Calculated properties

r2SCAN+rVV10 gives FeSb3C8N8H20F24 (P1) a volume of 10.4 Å³ per atom. r2SCAN meta-GGA predicts that an As3GeInZn(112) slab (I-42d) (remark: may be polar) has a surface energy of 0.75 J/m². r2SCAN meta-GGA predicts that O6Sn2Zr (Pbcn) has a density of 6.48 g/cm³, an energy above competing phases of 31 meV/atom and a cohesive energy of 5.71 eV/atom. r2SCAN+rVV10 gives a S2Sc5(100) slab (C2/c) a surface energy of 1.29 J/m². r2SCAN meta-GGA gives Fe3Ni2 (P4/mmm) a magnetic moment of 1.95 μB per atom. Measurements on Fe0.6Ni0.4 (alloy, Fm-3m) find a saturation moment per atom of 1.78 μB (magnetisation). the study of adsorption in HSE06+D4 (starting from r2SCAN+rVV10's structures) gives a BiS3Sc(10-1) slab (P2_1/m) an adsorption energy of O by HSE06+D4 of 1.37 eV, an adsorption energy of S by HSE06+D4 of 0.18 eV and an adsorption energy of O less that of S by HSE06+D4 of 1.19 eV. r2SCAN+rVV10 predicts that ISSr (C2/m) has a bulk modulus of 18 GPa. HSE06 hybrid DFT predicts that zircon-type LuVO4 (I41/amd) has a calculated least direct gap of 4.48 eV and a calculated band gap with spin-orbit coupling of 4.48 eV. In experiments on it, the band gap is 3.87 eV (luminescence excitation spectra) and the band gap is 3.79 eV (normal-incidence reflectance maximum). the study of doping limits (r2SCAN+rVV10, against HSE06's band edges) gives BaSn2P2 (R-3m) a n-type doping limit below the conduction-band bottom of 0.22 eV and a p-type doping limit above the valence-band top of -1.57 eV. r2SCAN+U gives Ba2CoO5Y (P2_1/c) a calculated least direct gap of 1.96 eV. HSE06 with spin-orbit coupling where it matters, at 300 K gives CaFe2O4-type strontium yttrate a density-of-states mass of the electrons in HSE06 of 0.81 mₑ. r2SCAN+rVV10 gives the (11-20) surface of SrMo3Te3 (P63/m) a work function of 3.62 eV. r2SCAN meta-GGA gives AgMg2Sc (F-43m) a magnetic moment of 0.00 μB per atom. r2SCAN+rVV10 gives AgBiMo2O8 (C2/m) a calculated band gap of 2.24 eV. rev-vdW-DF2 predicts that LiHf3S6 (P-3m1) has a magnetic moment of 0.00 μB per atom. the study of a defect in HSE06 (with r2SCAN's lattice and size correction) gives H_i in marcasite-type osmium ditelluride a defect's donor level by HSE06, below the conduction-band bottom of 0.08 eV, a defect's acceptor level by HSE06, above the valence-band top of 1.13 eV, a defect's deepest level by HSE06, from the nearer band edge of 0.08 eV and a formation energy of interstitial H⁺ at the valence-band top, from H2 gas, by HSE06 of 0.87 eV. r2SCANh gives As32Mg7Si16SrZn8 (I-4) a formation energy of -0.35 eV per atom. r2SCAN meta-GGA predicts that a Ga2NTa4(041) slab (Pbam) has a work function of 4.07 eV. r2SCAN meta-GGA predicts that ReMnIr6 (P4/mmm) has a density of 20.45 g/cm³, an energy above competing phases of -16 meV/atom, a cohesive energy of 6.93 eV/atom and a states at Fermi level of 0.61 per eV per atom. r2SCAN meta-GGA predicts that the (-311) surface of NiHf15O32 (P1) (no spin) has a surface energy of 1.35 J/m². r2SCAN meta-GGA gives Co16Ge7Ta6 (Fm-3m) a volume of 12.5 Å³ per atom. r2SCAN+rVV10 gives BeCd3Te4 (P-43m) a calculated band gap of 1.71 eV. DFT-LDA predicts that ordered TiGe0.5Si1.5 (C222_1) has a formation energy of -0.61 eV per atom. HSE06, of the electrons alone, at long wavelengths gives praseodymium scandium oxide (PrScO3) (Pnma) a birefringence of 0.047 and a refractive index of 2.065. In experiments on PrScO3 (Pnma), the refractive index is 2.2 (film, ellipsometry at 400 nm). r2SCAN meta-GGA predicts that La5NO2S4 (C2/m) has a bulk modulus of 82 GPa. r2SCAN+rVV10 gives GaHf3N2 (P6_3/mmc) a formation energy of -1.49 eV per atom. r2SCAN+rVV10 gives AgSb3Sn2 (Cc) an energy of the cheapest swap of two unlike atoms of 0.52 eV. rev-vdW-DF2 gives CrICl2 (C2/m) (remark: the magnetic order is undecided) a largest atomic moment of 2.70 μB, a magnetisation of 0.33 T and a lead of parallel spins over the best other order of -1 meV per magnetic atom. r2SCANh predicts that Be8Cd8P31SbSn16 (P1) has a calculated band gap of 1.54 eV. r2SCAN+U predicts that a NaO4V2(100) slab (C2/c) has an adsorption energy of H2O on a metal or metalloid ion of -1.02 eV, an adsorption energy of NH3 on a metal or metalloid ion of -0.80 eV and an adsorption energy of H2O on a metal or metalloid ion less that of NH3 of -0.22 eV. r2SCAN meta-GGA predicts that the (013) surface of Y2Rh2In (Immm) has a work function of 3.46 eV. r2SCAN+U predicts that Al2O6W (P4_2/mnm) has an energy of a vacancy of O in a face of 2.10 eV.